[DFT-r2SCAN] Rb2TeBr4I2 in No. 87: unit-cell edge length a = 7.787 Å, c lattice constant = 11.58 Å, density = 4.122 g/cc, average nearest-neighbor distance = 2.977 Å, mean nearest-neighbour distance of Br = 2.724 Å
[DFT-r2SCAN] Hg2V2O7 in C2/m: atomic volume = 15 Å³ per atom; vs expt.: Hg2V2O7 (Pnma): volume = 12.73 Å³/atom (diffraction)
[DFT-r2SCAN] HgZn4S2Te3(010) surface in No. 8, slab thickness = 4.1 Å: surface energy σ = 0.2 J/m²
[DFT-PBEsol] Fe3AlGe, (10-11) film, about 8 Å thick (on the ordered crystal's own axes): electronic density of states near the Fermi level (within about 0.2 eV) = 0.769 states/eV per atom, spin polarization near the Fermi level = -25.03 %, maximum site-projected spin moment = 2.066 μB